Computed values

- δ-Al₃Ni₂, +2% uniaxial strain along [0001]: PBEsol bulk resistivity at room temperature 5 micro-ohm cm
- NiAs-type SnCu (P6₃/mmc, hexagonal), at 4 GPa: PBEsol bulk resistivity at room temperature 5 micro-ohm cm
- fluorite-type PtGa2 (Fm-3m), -2% biaxial strain in the (110) plane: PBEsol bulk resistivity at room temperature 11 micro-ohm cm; vs expt.: unstrained PtGa2 (Fm-3m): resistivity 19.05 μΩ cm (single crystal, 293 K, four-probe)
- B2 IrAl: r2SCAN bulk resistivity at room temperature 3 micro-ohm cm
- N3 Nb2 Ti1 (P6̄m2, hexagonal): r2SCAN bulk resistivity at room temperature 58 micro-ohm cm
- Al2 C2 W3 Zr1 (P3m1, trigonal): PBEsol bulk resistivity at room temperature 26 micro-ohm cm
- C1 Si1 Ta1 W1 (P3m1, trigonal): PBEsol (remark: doubtful) bulk resistivity at room temperature 70 micro-ohm cm
- Nb₂AlC MAX phase (P6₃/mmc, hexagonal), at 2 GPa: PBEsol bulk resistivity at room temperature 15 micro-ohm cm; vs expt.: Nb2AlC (211 MAX phase, P63/mmc) at ambient pressure: resistivity 39 μΩ cm (300 K)
- hcp cadmium: r2SCAN bulk resistivity at room temperature 14 micro-ohm cm; vs expt.: resistivity 6.83 μΩ cm (273 K)
- platinum (Pt): r2SCAN bulk resistivity at room temperature 10 micro-ohm cm; vs expt.: resistivity 10.5 μΩ cm (bulk value)
- Cu1 In2 (I4/mcm, tetragonal), on the lattice of AgIn2: PBEsol bulk resistivity at room temperature 17 micro-ohm cm
- tantalum (Ta) (Im3̄m, cubic): r2SCAN bulk resistivity at room temperature 14 micro-ohm cm; vs expt.: resistivity 13.1 μΩ cm (bcc)
- hcp zirconium, at 4 GPa: PBEsol bulk resistivity at room temperature 48 micro-ohm cm; vs expt.: Zr (hexagonal, P63/mmc) at ambient pressure: resistivity 41.7 μΩ cm
- γ-ZrH (P42/mmc), +1.5% shear strain between [001] and [100]: PBEsol bulk resistivity at room temperature 26 micro-ohm cm
- Ir2 Pt1 Rh1 (P4mm, tetragonal): PBEsol bulk resistivity at room temperature 7 micro-ohm cm
- ordered PtGe₀.₅Si₀.₅ (P4mm, tetragonal): r2SCAN bulk resistivity at room temperature 11 micro-ohm cm
- Heusler TiRu₂Al (Fm3̄m, cubic), on the lattice of WRu2Al: PBEsol bulk resistivity at room temperature 24 micro-ohm cm
- hexagonal molybdenum phosphide, at 8 GPa: PBEsol bulk resistivity at room temperature 9 micro-ohm cm
- N1 Ta1 V1 (P4/nmm, tetragonal): PBEsol bulk resistivity at room temperature 15 micro-ohm cm
- palladium (Pd), at 20 GPa: r2SCAN bulk resistivity at room temperature 7 micro-ohm cm; vs expt.: Pd (Fm-3m) at ambient pressure: resistivity 11 μΩ cm (bulk)
- ordered Ti₀.₅Hf₀.₅C (I4₁/amd, tetragonal): PBEsol bulk resistivity at room temperature 17 micro-ohm cm
- lutetium diboride (LuB₂) (P6/mmm, hexagonal), on the lattice of MgB2: r2SCAN bulk resistivity at room temperature 7 micro-ohm cm
- yttrium hexaboride (YB₆) (Pm3̄m, cubic), at 10 GPa: r2SCAN bulk resistivity at room temperature 27 micro-ohm cm; vs expt.: YB6 (CaB6 type, Pm-3m) at ambient pressure: resistivity 41 μΩ cm
- rock-salt lanthanum monosulfide: PBEsol bulk resistivity at room temperature 14 micro-ohm cm; vs expt.: resistivity 25 μΩ cm (295 K)